Computed values

At the r2SCAN meta-GGA level, CuMg$_{4}$As$_{3}$ in #187 shows a calculated band gap E$_{g}$ of 0.00 eV. At the HSE06@PBE level, ZrGe$_{3}$O$_{8}$ in #21 (under biaxial strain of +1% in the (001) plane, other dimensions fixed) shows a calculated band gap E$_{g}$ of 3.72 eV. At the GLLB-SC level, GeSi$_{5}$N$_{8}$ in #6 ((010) in-plane biaxial strain of -1.5%) shows a calculated band gap E$_{g}$ of 6.44 eV. According to DFT-LDA, MnFeGa$_{4}$O$_{8}$ in #216 (under 9 GPa pressure) (remark: doubtful) has a calculated band gap E$_{g}$ of 0.00 eV. According to revPBE, ScInGaN$_{3}$ in #156 (ε_[1$\bar{1}$00] = +1.5%, uniaxial) has a calculated band gap E$_{g}$ of 0.91 eV. At the DFT (PBE) level, LuTaO$_{4}$ in #14 shows a calculated band gap E$_{g}$ of 3.75 eV. At the vdW-DF-cx level, W$_{3}$MoO$_{12}$ in #107 shows a calculated band gap E$_{g}$ of 0.39 eV. According to optB88-vdW, LiAgCl2 in P4/mmm has a calculated band gap E$_{g}$ of 2.14 eV. At the DFT (PBEsol) level, FeSn$_{2}$ in #69 (+2% strain along [001], no Poisson relaxation) shows a calculated band gap E$_{g}$ of 0.00 eV. At the r2SCAN meta-GGA level, SbTaBi$_{2}$I$_{2}$ in #187 shows a calculated band gap E$_{g}$ of 0.00 eV. Experimentally, unstrained Hf2SSe3 (alloy, P-3m1) has a band gap of 1.35 eV (300 K, optical absorption edge). At the HSE06 hybrid DFT level, Hf$_{2}$SSe$_{3}$ in #156 ((0001) in-plane biaxial strain of +1%) shows a calculated band gap E$_{g}$ of 1.14 eV. At the WC level, Na$_{6}$S$_{5}$O in #143 (+2% strain along [1$\bar{1}$00], no Poisson relaxation) shows a calculated band gap E$_{g}$ of 0.81 eV. According to DFT (PBE), ScIn$_{2}$GaN$_{4}$ in #8 ((001) in-plane biaxial strain of -0.5%) has a calculated band gap E$_{g}$ of 1.05 eV. According to PBE0, Al$_{4}$P$_{3}$As in #121 has a calculated band gap E$_{g}$ of 2.81 eV. At the HSE03 level, Sc$_{2}$InAlO$_{6}$ in #146 ((0001) in-plane biaxial strain of +2%) shows a calculated band gap E$_{g}$ of 4.40 eV. At the PBE+D3 level, Mg$_{3}$ZnO$_{4}$ in #221 shows a calculated band gap E$_{g}$ of 2.23 eV. In experiments on CaF2 (Fm-3m), the band gap is 12.1 eV (bulk). At the DFT (PBE) level, alpha-CaF$_{2}$ shows a calculated band gap E$_{g}$ of 7.41 eV. According to HSE06@PBE, GeSi$_{2}$O$_{6}$ in #21 has a calculated band gap E$_{g}$ of 6.57 eV. According to SCAN, Na$_{2}$CaOF$_{2}$ in #123 ((001) in-plane biaxial strain of +0.5%) has a calculated band gap E$_{g}$ of 2.43 eV. According to DFT-LDA, ScInAl2N4 in P2/m has a calculated band gap E$_{g}$ of 1.77 eV. At the PBE0@PBE level, Zn$_{2}$As$_{2}$O$_{7}$ in #12 (lattice parameters set to Cd$_{2}$As$_{2}$O$_{7}$ values) shows a calculated band gap E$_{g}$ of 3.76 eV. At the DFT (PBEsol) level, SnSiO4 in Pmn21 (Pm order with 33% unlike pairs) shows a calculated band gap E$_{g}$ of 2.01 eV. At the DFT (PBE) level, Mn$_{2}$Fe$_{5}$ in #166 (ε_[0001] = +3%, uniaxial) (remark: doubtful) shows a calculated band gap E$_{g}$ of 0.00 eV. According to PW91, Bi$_{2}$FeAlO$_{6}$ in #146 (ε_[0001] = +1%, uniaxial) has a calculated band gap E$_{g}$ of 0.92 eV.